Computed values

With EAM (force field), we obtain for Cu3Co2 (Immm, no. 71) a lowest optical-branch frequency at the BZ center (negative for an imaginary mode) of 94.94 1/cm.
With EAM (force field), we obtain for the FeCo(100) surface (Cmmm, no. 65) (5.6 Å thin film) a surface energy γ of 2.00 J m-2.
With r2SCAN+rVV10, we obtain for a sheet of FeTiI6 (R3, no. 146) (layer count 2) an IP of 5.54 eV.
With rev-vdW-DF2, we obtain for a sheet of Ge4Se3Te (Cmc21) (1 layer) a ⟨d_NN⟩ of 2.577 Å, a thickness t measured between outermost atomic centres of 2.852 Å, an a of 8.065 Å and a cell length b of 8.614 Å.
With PBEsol+D3(BJ), we obtain for zinc-blende CdS (F-43m) a calculated bandgap energy of 1.27 eV. Measurements on it find a band gap of 2.42 eV (sphalerite, 298 K).
With r2SCAN, we obtain for AlCuAg (Imm2, no. 44) a DOS near E_F (about ±0.4 eV) of 0.222 states/eV per atom.
With SevenNet-0+D3(BJ) (machine-learned potential), we obtain for the SnHfO4(010) surface (P2_1/m, no. 11) (3.5 Å thin film) a surface energy γ of 1.09 J m-2.
With r2SCAN, we obtain for a N atom occupying an O lattice site (NO) (next to 1 Ti) in ordered Hf0.5Ti0.5O2 (P2_1/m, no. 11) (on 1 of 32 sublattice sites) a total spin magnetic moment of the cell of 1 μB and a maximum site-projected spin moment of 0.543 μB.
With optB88-vdW, we obtain for the (001) surface of W5Mo2 (C2/m) (10.5 Å film) a WF of 3.56 eV.
With PBE+D3(BJ), we obtain for a sheet of MoWS2Se2 (Cm, no. 8) (layer count 2) a calculated minimum vertical band gap of 1.490 eV. When MoWS2Se2 (alloy, P63/mmc) is measured, the optical gap is 1.74 eV (nanostructure, UV-Vis absorbance).
Calculations on a neutral missing Na atom (VNa) (next to 1 Bi, 10 Na and 3 Tl) in BiTlNa6 (R-3m, no. 166) (supercell size: 32 atoms) with PBE yield a DOS near E_F (about ±0.4 eV) of 0.407 states/eV per atom.
With HSE06@PBE, we obtain for the ordered Sn0.25Si0.25Ge0.5(110) surface (I-42d, no. 122) (6.2 Å film with H-terminated surfaces) a calculated minimum vertical band gap of 2.033 eV.
With PBE+D3, we obtain for a sheet of BiSbSTe2 (R3m, no. 160) (1-layer) a hole effective mass (harmonic mean over directions) of 0.267 mₑ.
Calculations on ordered Si0.5Ge0.5 (Pmna, no. 53) with PBE yield a formation energy per atom of 0.02 eV per atom.
Calculations on TiTaCN (R3m) with PBEsol yield a DOS near E_F (about ±0.2 eV) of 0.327 states/eV per atom and a Fermi velocity averaged over the Fermi surface of 6.820 10⁵ m/s.
Calculations on the (001) surface of moganite (SiO2) (C2/c) (3.4 Å film) with PBE0@PBE yield an IP of 10.13 eV. In the lab, SiO2 (amorphous) shows an ionisation energy of 9.4 eV.
With r2SCAN, we obtain for A15 triniobium aluminide a DOS near E_F (about ±0.4 eV) of 1.179 states/eV per atom.
With PBE, we obtain for the (010) surface of Be3ZnSTeSe2 (Cm) (3.8 Å film) a ⟨d_NN⟩ of 2.152 Å, a z_max − z_min of the slab's atomic positions of 3.932 Å and a minimum atomic pair distance r_min of 1.979 Å.
With MACE-MPA-0 (machine-learned potential), we obtain for the Al2NiCo(110) surface (P4/mmm, no. 123) (6.1 Å thin film) a surface energy γ of 1.78 J m-2.
Calculations on a neutral missing Zr atom (VZr) (site 1 of 2) in NbZr3C4 (R-3m, no. 166) (supercell size: 32 atoms, reference: pure elements) with PBEsol yield a formation energy E_f of 8.52 eV.
Calculations on MnNiAl2 (P4/mmm) with LDA yield a DOS near E_F (about ±0.2 eV) of 0.490 states/eV per atom, a Fermi velocity averaged over the Fermi surface of 4.037 10⁵ m/s, a spin polarisation near the Fermi level of -29.47 % and a maximum site-projected spin moment of 2.063 μB.
With LDA, we obtain for MnSiSb2 (P3m1) (remark: doubtful: it includes the strain energy of another functional's geometry) a formation energy per atom of 0.42 eV per atom.
Calculations on In2Ni3Sb2 (Cm, no. 8) with MACE-MPA-0 (machine-learned potential) yield a formation energy per atom of -0.19 eV per atom.
With PBEsol, we obtain for a Bi atom occupying a S lattice site (BiS) in a sheet of zirconium(IV) sulfide (ZrS2) (on 1 of 24 sublattice sites) (remark: doubtful) a WF of 5.52 eV.
Calculations on a neutral missing Sn atom (VSn) in ordered Sn0.5Ge0.5O2 (P2/c, no. 13) (supercell size: 24 atoms) with PBEsol yield a calculated largest spacing between adjacent energy levels near the Fermi level of 1.326 eV and a calculated HOMO-LUMO energy gap ΔE_HL of 0.000 eV.
Calculations on FePtNi (P3m1) with SevenNet-l3i5 (machine-learned potential) yield a compression modulus of 200 GPa.
Calculations on TiZrCaSrO6 (I-4, no. 82) with rigid-ion Morse (force field) yield an average volume per atom of 12.7 Å³/atom.
Calculations on a neutral F interstitial (F(i)) in ordered Ge0.5Si0.5O2 (C222_1, no. 20) (supercell size: 24 atoms) with PBEsol yield a total spin magnetic moment of the cell of 1 μB and a maximum site-projected spin moment of 0.456 μB.
Calculations on half-Heusler BiNiMg (F-43m, no. 216) with PBE yield an a of 6.276 Å, a mass density of 7.844 g/cc, a ⟨d_NN⟩ of 2.718 Å and a minimum atomic pair distance r_min of 2.718 Å. In the lab, it shows a = 6.162 Å (MgAgAs type).
With rev-vdW-DF2, we obtain for a Sn atom occupying a Ge lattice site (SnGe) in MnP-type platinum monogermanide (Pnma, no. 62) (on 1 of 16 sublattice sites) a DOS near E_F (about ±0.4 eV) of 0.272 states/eV per atom.
Calculations on a sheet of ScSbSeTe2 (R3m, no. 160) (1-layer) with r2SCAN+D3(BJ) (remark: doubtful) yield an electron affinity of 4.03 eV.
With PBEsol, we obtain for the (11-20) surface of GaAlAsSb (P3m1) (6.3 Å film) an electron affinity of 4.60 eV.